Ru2PtAg (P3m1), at 8 GPa by GGA-PBEsol => computed band gap 0.0 eV
marcasite-type RuSb2 by r2SCAN+rVV10 => computed smallest direct gap 0.611 eV; vs lab value: smallest direct gap 0.79 eV (orthorhombic marcasite-type, single crystal, along c, infrared reflectivity)
orthorhombic Ge3SiW2 (Amm2) by r²SCAN (remark: doubtful: it includes the strain energy of another functional's geometry) => energy of formation 0.0 eV/atom
orthorhombic Ge2N2O (Cmc21), -3% biaxial strain in the (010) plane, other dimensions held by revPBE+D3(BJ) => hole mass (harmonic mean over directions) 1.635 m_e, energy relative to the unstrained cell 16.62 meV/atom, mean in-plane stress, positive in tension -6.969 GPa
triclinic Se5Te (P1), -3% uniaxial strain along [001], other dimensions held by GGA-PBEsol (remark: doubtful) => static permittivity 45
tetragonal CdS2Zn (P-4m2) by GGA-PBE (remark: without LO-TO splitting) => top optical phonon 291 cm-1
trigonal MoSe8TaW2 (P3m1) by r²SCAN => computed band gap 0.0 eV
trigonal AlAs2Ga (P3m1), -2.4% biaxial strain in the (0001) plane, other dimensions held by GW (G0W0 from PBE) => computed smallest direct gap 1.844 eV
orthorhombic In2NiO6Sr2 (Cmce) by PBE+U => lattice constant a 5.299 Å, lattice constant b 21.85 Å, lattice constant c 5.671 Å
rhombohedral Ag2NbO6Ta (R-3) by GGA-PBEsol => lowest optical phonon at the zone centre (negative if imaginary) -106.0 cm⁻¹, mean electronic relative permittivity 7.675, long-wavelength refractive index (mean over directions) 2.770
monoclinic N4Si2Zr (Pm), -3.6% uniaxial strain along [010] by GFN1-xTB (tight binding) => computed band gap 1.3 eV
CdSb2 (Pna21) by HSE06@PBE => computed smallest direct gap 0.981 eV